First-principles data

LiNi3Cu3Sn (Amm2, orthorhombic), -2.4% biaxial strain parallel to (100) / DFT (PBEsol) / average DOS within approximately ±0.2 eV of the Fermi level 0.457 states/eV per atom / ΔE vs. the undeformed cell 13.38 meV atom⁻¹ / half-trace of the in-plane stress tensor (compression negative) -7.765 GPa
3R-TaS2 (R3m), started as R3m (form 1) / r2SCAN+rVV10 / average DOS within approximately ±0.2 eV of the Fermi level 0.699 states/eV per atom / average band velocity magnitude at EF 2.873 10⁵ m/s
PdPtNi2 (Cmmm, orthorhombic) / EAM (force field) / lowest zone-center optical phonon frequency (negative if imaginary) 32.06 cm⁻¹
C (Fd-3m), -2% biaxial strain in the (001) plane / AIREBO (force field) / ΔE vs. the undeformed cell 17.78 meV atom⁻¹ / half-trace of the in-plane stress tensor (compression negative) -26.20 GPa
HfNbTi2O8 (P422) / DFT-LDA (remark: doubtful) / average DOS within approximately ±0.4 eV of the Fermi level 0.349 states/eV per atom / spin polarisation of the electronic states near the Fermi level 49.43 %
ordered Mg0.5Cd0.5Te (I-42d, tetragonal), +2% uniaxial deformation along [001] / DFT (PBEsol) / cell parameter a 6.405 Å / length of lattice vector c 13.21 Å / ρ_calc 4.804 g cm⁻³ / average nearest-neighbor distance 2.796 Å / shortest Te–neighbor distance in the first coordination shell 2.790 Å / maximum distance from Te to its first-shell neighbors 2.816 Å
barium metatitanate (Amm2, orthorhombic), +0.75% biaxial strain parallel to (010) / DFT-LDA / CBM effective mass 0.70 m₀ [measured: unstrained BaTiO3 (phase not stated): electron mass = 10 m_e (smallest effective mass, slightly oxygen-deficient)]
Pb10S9Se (C2/m) / r2SCAN+rVV10 (remark: doubtful) / directionally averaged hole effective mass (harmonic mean) 0.147 m₀
Ta2NbC2Si (I4mm) / MACE-MPA-0 (machine-learned potential) / lowest zone-center optical phonon frequency (negative if imaginary) 72.59 cm⁻¹
Hg3Bi2S2Cl8 (C2/m, monoclinic), -3% biaxial strain in (001), no Poisson relaxation / PBE0@PBE / calculated lowest direct band-gap energy E_dir 4.999 eV [measured: unstrained Hg3Bi2S2Cl8 (C2/m): band gap = 3.26 eV (optical measurement)]
Y2TaNbO8 (P2, monoclinic), under 4 GPa pressure / DFT-LDA / calculated lowest direct band-gap energy E_dir 3.747 eV
InAl2As3 (P3m1, trigonal) / PBE+D3 / volume per atom 24.9 Å³ per atom
B2NP (C2/m, monoclinic) / r2SCAN meta-GGA (remark: doubtful: it includes the strain energy of another functional's geometry) / formation energy from the elements -0.33 eV/atom
LaBi5Al2O12 (Cm, monoclinic) / HSE06@PBE / calculated bandgap energy 3.60 eV
YFeCu (Imma), +2% biaxial strain in the (001) plane, other dimensions held / DFT (PBE) / average DOS within approximately ±0.2 eV of the Fermi level 1.309 states/eV per atom / spin polarisation of the electronic states near the Fermi level -52.29 % / highest spin moment of any atom 1.970 Bohr magnetons / half-trace of the in-plane stress tensor (compression negative) 3.289 GPa
cubic LaAlO3 (Pm-3m) / MACE-MPA-0 (machine-learned potential) / polycrystalline longitudinal sound velocity 7.565 km/s / transverse elastic wave velocity in the polycrystal 4.408 km/s / Debye temperature derived from elastic moduli 652.6 K
Ba2TaRuO6 (P4/mmm, tetragonal) / r2SCAN meta-GGA / formation energy from the elements -2.75 eV/atom
PbCuO2 (P4mm, tetragonal) / rev-vdW-DF2 / total DOS at the Fermi energy 0.240 states/eV per atom / average band velocity magnitude at EF 5.303 10⁵ m/s
CdHgO2 (P4/mmm), +1.6% biaxial strain in the (001) plane / MACE-MPA-0 (machine-learned potential) / volume per atom 14.6 Å³ per atom [measured: unstrained CdHgO2 (C2/m): volume = 15.04 Å³/atom (diffraction)]
Cr2PCl (R3m, rhombohedral), constrained to the Mg2PCl lattice / DFT-LDA (remark: doubtful: it relaxed to a cell whose proportions differ from the given one's by over 8%) / average DOS within approximately ±0.2 eV of the Fermi level 0.446 states/eV per atom / average band velocity magnitude at EF 2.311 10⁵ m/s / spin polarisation of the electronic states near the Fermi level 90.76 % / highest spin moment of any atom 3.992 Bohr magnetons
SrHfMo2P6 (Pma2, orthorhombic), +1.5% biaxial strain in (001), no Poisson relaxation / DFT (PBEsol) / average DOS within approximately ±0.4 eV of the Fermi level 0.430 states/eV per atom / ΔE vs. the undeformed cell 6.250 meV atom⁻¹ / half-trace of the in-plane stress tensor (compression negative) 3.813 GPa
nickel monoaluminide (P63/mmc, hexagonal) / WC (remark: doubtful) / average band velocity magnitude at EF 5.861 10⁵ m/s
ordered GaTe0.5Se0.5 (R3m, rhombohedral), +2.25% uniaxial deformation along [1-100] / revPBE+D3 / calculated lowest direct band-gap energy E_dir 0.367 eV [measured: GaTe0.5Se0.5 (alloy, monoclinic, C2/m): band gap = 1.8 eV (nanostructure, photoluminescence)]
CuAl (P4/mmm, tetragonal) / PET-OMat-S (machine-learned potential) (remark: doubtful: it relaxed to a cell whose proportions differ from the given one's by over 8%) / B0 111 GPa
InAlNSb (R3m, rhombohedral) / SevenNet-0 (machine-learned potential) (remark: without LO-TO splitting) / highest Γ-point phonon frequency 583 cm⁻¹
TaReMo2P4 (Pmm2, orthorhombic), +2% biaxial strain parallel to (001) / r2SCAN meta-GGA / average DOS within approximately ±0.2 eV of the Fermi level 0.395 states/eV per atom
niobium hemicarbide (P-3m1, trigonal), +0.5% biaxial strain parallel to (0001) / MACE-MPA-0 (machine-learned potential) / volume per atom 14.1 Å³ per atom
tellurium(I) iodide, 2D sheet, +1.5% in-plane biaxial strain / PBE+D3 / directionally averaged hole effective mass (harmonic mean) 1.160 m₀
MgPbGe2N4 (Cm, monoclinic), under 2.5 GPa pressure / HSE06@PBE / calculated bandgap energy 2.02 eV
Ti5SnN6 (C2/m, monoclinic) / r2SCAN meta-GGA / volume per atom 10.1 Å³ per atom
aluminium monoselenide (I4/mcm, tetragonal) / r2SCAN meta-GGA / average DOS within approximately ±0.2 eV of the Fermi level 0.063 states/eV per atom
InGaS3 (Cm, monoclinic) / DFT (PBE) (remark: doubtful: it includes the strain energy of another functional's geometry) / formation energy from the elements -0.52 eV/atom